* Mg2La3AlO8 (Amm2): DFT-PBEsol (remark: doubtful) mh* (harmonic average over directions) 1.899 m_e
* Yb-Ag-Au-In compound Yb2AgAuIn4 (No. 38): MACE-MPA-0 (machine-learned potential) volume 24.3 Å³ per atom
* La-Cu-Al compound LaCu3Al2 (No. 191), on the lattice of LaAg3Al2: DFT-r2SCAN mean density of states in a window of roughly ±0.2 eV centred on EF 0.516 states/eV per atom
* Mn2B (I4/mcm), +3% uniaxial strain along [100]: DFT-r2SCAN volume 8.7 Å³ per atom [measured: unstrained Mn2B (I4/mcm): volume = 9.29 Å³/atom (diffraction)]
* iron rhodium germanide (FeRh2Ge) (No. 139), spins up-up-down: DFT-r2SCAN net spin moment 0.34 μB per atom [measured: FeRh2Ge (phase not stated): saturation moment per atom = 0.547 μB (77 K, in 3 kOe)]
* scandium silver tin selenide (ScAgSn2Se4) (No. 1): M11 calculated electronic band gap 5.05 eV
* Ru-Ir-Ni compound RuIr6Ni (No. 123): SevenNet-0 (machine-learned potential) bulk elastic modulus 327 GPa
* indium gallium aluminum antimonide (InGaAlSb3) (No. 8): MS-PBEl mh* (harmonic average over directions) 0.080 m_e
* B20-type manganese monogermanide, -1.5% uniaxial strain along [001]: DFT-PBEsol mean density of states in a window of roughly ±0.2 eV centred on EF 0.721 states/eV per atom, degree of spin polarisation around EF 10.36 %, largest single-site spin moment (m_max) 1.936 μB, strain energy Es 2.418 meV/atom, uniaxial stress (+ tensile, − compressive) -3.783 GPa [measured: unstrained MnGe (B20 cubic, P213): ordered moment = 1.83 μB (for Mn, 10 K, neutron powder diffraction)]
* InAlPBi (No. 156): SevenNet-l3i5 (machine-learned potential) Hill-averaged shear modulus GH 18.57 GPa, E_VRH 48.77 GPa, elastic modulus C11 60.65 GPa, elastic modulus C12 27.59 GPa, elastic modulus C13 31.15 GPa, elastic modulus C33 104.2 GPa
* NiSi2P3 (No. 9): BEEF-vdW mean density of states in a window of roughly ±0.4 eV centred on EF 0.395 states/eV per atom, energy difference ΔE with respect to the Imm2 ordered configuration 23.50 meV/atom
* V2B (I4/mcm): DFT-PBEsol volume 10.3 Å³ per atom
* CuBiTe2 (I-42d): AK13 mh* (harmonic average over directions) 0.517 m_e
* iron cobalt boride (FeCo3B4) (No. 6), -2.25% uniaxial strain along [010]: DFT-PBEsol net spin moment 0.11 μB per atom
* Ti2Mn2Ni2GaAl (No. 115): DFT-PBEsol bulk elastic modulus 191 GPa
* In2AsP (Imma): DFT (LDA) (remark: doubtful: it includes the strain energy of another functional's geometry) energy difference ΔE with respect to the P4/nmm ordered configuration 0.572 meV/atom
* Na2Rb2TeSe (Imma): DFT-r2SCAN (remark: doubtful: it includes the strain energy of another functional's geometry) formation energy -1.17 eV atom⁻¹
* V4Nb2MoWSe16 (Amm2): r²SCAN+rVV10 formation energy -0.84 eV atom⁻¹
* ruthenium niobium chromium nitride (RuNb3CrN5) (No. 44): SevenNet-l3i5 (machine-learned potential) wavenumber of the lowest-lying optical phonon at the Brillouin zone centre (negative if imaginary) -161.1 cm^-1
* Pt-Pd-Co compound Pt4PdCo7 (No. 2): PET-OMat-S (machine-learned potential) (remark: without LO-TO splitting) highest-frequency Γ mode without LO–TO splitting 238 cm^-1
* manganese palladium gold antimonide (Mn2PdAuSb2) (No. 115): DFT-PBEsol net spin moment 1.50 μB per atom
* C22H14N2 (No. 14), at 3 GPa: r²SCAN+D3(BJ)-ATM volume 8.0 Å³ per atom [measured: C22H14N2 (P21/c) at ambient pressure: volume = 9.59 Å³/atom (293 K, diffraction)]
* Co-Ni-Ag compound Co2NiAg3 (No. 156), -1% biaxial strain in the (0001) plane: MACE-MPA-0 (machine-learned potential) volume 14.5 Å³ per atom
* Hf-Zr-Co compound HfZr2Co9 (No. 166): MACE-MPA-0 (machine-learned potential) (remark: without LO-TO splitting) highest-frequency Γ mode without LO–TO splitting 301 cm^-1